{"compound": "C3 Ge2 Pb1 Si4", "space_group": "R3m", "system": "under 8 GPa pressure", "method": "rev-vdW-DF2", "density of states within about 0.2 eV of the Fermi energy [states/eV per atom]": 0.199}
{"compound": "tungsten trioxide (WO3)", "space_group": "Cmcm", "system": "+1.6% (010) biaxial strain", "method": "PBE", "a-axis length [angstrom]": 5.601, "unit-cell parameter b [angstrom]": 5.455, "c [angstrom]": 7.658, "theoretical density [g/cm3]": 6.580, "mean NN distance [angstrom]": 1.834, "min. O–1NN distance [angstrom]": 1.801, "measured": "unstrained WO3 (P21/c): density 7.16 g/cm³ (specific gravity)"}
{"compound": "C3 Si2 Sn1", "space_group": "Cm", "system": "-0.75% (001) biaxial strain", "method": "r2SCAN", "average electron effective mass [m0]": 0.31}
{"compound": "Ag4 In1 Mg3", "space_group": "R-3m", "system": "-0.5% (0001) biaxial strain", "method": "r2SCAN", "a-axis length [angstrom]": 4.670, "c [angstrom]": 23.11, "theoretical density [g/cm3]": 7.066, "mean NN distance [angstrom]": 2.843, "min. In–1NN distance [angstrom]": 2.879, "maximum first-shell bond length around indium [angstrom]": 2.931}
{"compound": "C6 Mo1 Si2 Ti3", "space_group": "C2", "system": "+2% (001) biaxial strain", "method": "PBEsol", "density of states within about 0.4 eV of the Fermi energy [states/eV per atom]": 0.464, "ΔE vs. the undeformed cell [meV/atom]": 5.753, "average in-plane stress (σxx + σyy)/2 (tensile > 0) [GPa]": 3.740}
{"compound": "WMoSe3Te", "space_group": "P3m1", "system": "+1% biaxial strain in the (0001) plane", "method": "LDA", "calculated band gap Eg [eV]": 0.16}
{"compound": "Al5 Co3 Ni2", "space_group": "P-6m2", "system": "keeping the Ru2Co3Al5 lattice", "method": "PBE", "density of states within about 0.2 eV of the Fermi energy [states/eV per atom]": 0.913, "spin polarization near EF [%]": -57.54, "largest atomic spin magnetic moment [μB]": 1.821}
{"compound": "Al1 In3 N6 Sc2", "space_group": "Fmmm", "system": "under +1.5% shear between [010] and [001]", "method": "r2SCAN", "remark": "doubtful: the k-points may have missed a band edge, or a crossing of bands", "calculated band gap Eg [eV]": 1.32}
{"compound": "ordered LiTa0.5Nb0.5O3", "space_group": "R3", "system": "uniaxial strain ε = -0.75% along [0001]", "method": "PET-MAD-S 1.6 (machine-learned potential)", "volume [Å^3/atom]": 10.5}
{"compound": "Al3 Cu2 Ir1", "space_group": "Cmmm", "system": "+3.6% (001) biaxial strain, out-of-plane dimension fixed", "method": "r2SCAN", "density of states within about 0.2 eV of the Fermi energy [states/eV per atom]": 0.277, "ΔE vs. the undeformed cell [meV/atom]": 34.98, "average in-plane stress (σxx + σyy)/2 (tensile > 0) [GPa]": 10.85}
{"compound": "Au3 Pt4", "space_group": "R3m", "system": "under uniaxial strain of +3% in the [0001] direction, other dimensions fixed", "method": "EAM (force field)", "ΔE vs. the undeformed cell [meV/atom]": 8.825, "uniaxial normal stress (compression negative) [GPa]": 4.625}
{"compound": "Ti2Fe4PbC", "space_group": "R-3m", "method": "PBEsol", "net spin moment [μB per atom]": 0.38}
{"compound": "F6 Na2 Th1", "space_group": "P-62m", "method": "r2SCAN", "hole effective mass (harmonic mean over directions) [m0]": 2.538, "Voigt–Reuss–Hill shear modulus [GPa]": 25.24, "polycrystalline Young's modulus (Hill) [GPa]": 66.38, "single-crystal elastic constant C11 [GPa]": 78.97, "single-crystal elastic constant C12 [GPa]": 46.99}
{"compound": "Co1 Mn1 Ni2", "space_group": "Pmmm", "system": "under uniaxial strain of -3.6% in the [100] direction, other dimensions fixed", "method": "WC", "density of states within about 0.4 eV of the Fermi energy [states/eV per atom]": 1.251, "largest atomic spin magnetic moment [μB]": 2.596}
{"compound": "PtCuAl2", "space_group": "P21", "system": "+3.6% shear strain between [100] and [010]", "method": "SevenNet-0 (machine-learned potential)", "ΔE vs. the undeformed cell [meV/atom]": 1.709, "shearing stress [GPa]": 1.028}
{"compound": "Mg4SnSiO8", "space_group": "F-43m", "method": "LDA", "remark": "doubtful: it includes the strain energy of another functional's geometry", "formation energy from the elements [eV atom⁻¹]": -2.82}
{"compound": "Ba1 O6 Sc2 Sn1", "space_group": "R32", "method": "PBE", "volume [Å^3/atom]": 13.9}
{"compound": "PdAu", "space_group": "Pm-3m", "method": "PBEsol", "volume [Å^3/atom]": 15.8}
{"compound": "C2 Y1 Zn3", "space_group": "P6/mmm", "method": "PET-OMat-S (machine-learned potential)", "lowest Γ-point phonon frequency excluding acoustic modes (imaginary reported as negative) [cm⁻¹]": -294.7}
{"compound": "ordered Hf0.5Ti0.5Se2", "space_group": "Pc", "method": "PBEsol", "volume [Å^3/atom]": 21.8}
{"compound": "Ni1 Pd1 Si2", "space_group": "Pmc2_1", "system": "-3% (100) biaxial strain", "method": "r2SCAN", "density of states within about 0.2 eV of the Fermi energy [states/eV per atom]": 0.222}
{"compound": "Re1 S1 Te1", "space_group": "P-6m2", "method": "LDA", "remark": "doubtful: it includes the strain energy of another functional's geometry", "formation energy from the elements [eV atom⁻¹]": -0.11}
{"compound": "ordered Hf0.5Zr0.5O2", "space_group": "P-4m2", "system": "under 12 GPa pressure", "method": "AM05", "remark": "without LO-TO splitting", "ω_max(Γ) [cm⁻¹]": 703}
{"compound": "Co1 Pt3 Si4", "space_group": "Pm", "method": "PBE", "theoretical density [g/cm3]": 10.91, "mean NN distance [angstrom]": 2.372, "a-axis length [angstrom]": 5.454, "unit-cell parameter b [angstrom]": 3.539, "c [angstrom]": 5.964, "interaxial angle β in the conventional cell [°]": 90.42}
{"compound": "SnPtS4", "space_group": "P2/m", "system": "on the lattice of TiPtS4", "method": "r2SCAN+D3(BJ)", "average electron effective mass [m0]": 0.62}
{"compound": "Ge2VSbTe5", "space_group": "P3m1", "system": "-0.75% biaxial strain in the (0001) plane", "method": "rev-vdW-DF2", "density of states within about 0.2 eV of the Fermi energy [states/eV per atom]": 0.449, "spin polarization near EF [%]": 91.10, "largest atomic spin magnetic moment [μB]": 2.098, "ΔE vs. the undeformed cell [meV/atom]": 0.877, "average in-plane stress (σxx + σyy)/2 (tensile > 0) [GPa]": -0.629}
{"compound": "Nb1 Se1 Te1", "system": "2D sheet", "method": "PBE", "density of states within about 0.2 eV of the Fermi energy [states/eV per atom]": 1.026}
{"compound": "α-GeTe", "space_group": "R3m", "system": "at 6 GPa", "method": "PBEsol", "volume [Å^3/atom]": 23.7, "measured": "GeTe (Fm-3m) at ambient pressure: volume 27.16 Å³/atom (diffraction)"}
{"compound": "La2Co3", "space_group": "Cmce", "system": "+1% uniaxial strain along [100]", "method": "PBE", "calculated band gap Eg [eV]": 0.00}
{"compound": "Ag1 Ga6 Pd1", "space_group": "P4/mmm", "method": "PBE", "remark": "doubtful", "density of states within about 0.2 eV of the Fermi energy [states/eV per atom]": 0.313}
{"compound": "Y2ScInN4", "space_group": "Cm", "method": "LDA (VWN)", "hole effective mass (harmonic mean over directions) [m0]": 0.595}
{"compound": "Al1 Mn1 Pd2", "space_group": "I4/mmm", "method": "PET-OMat-S (machine-learned potential)", "remark": "not the ground state", "volume [Å^3/atom]": 14.7}